First-principles data

Crystal  Space group  System  observed  Functional  Result
TiHfNbC3  P3m1  neutral Nb-on-Hf antisite, 24-atom cell, from the pure elements  -  GGA-PBEsol  formation energy E_f 0.68 eV
fluorite-type Sn₂Pt  Fm3̄m  -  a = 6.439 Å (diffraction)  GGA-PBEsol  lattice parameter a 6.457 Å; mass per unit volume 10.67 g/cm³; mean distance to the closest neighbouring atom 2.796 Å; shortest interatomic distance 2.796 Å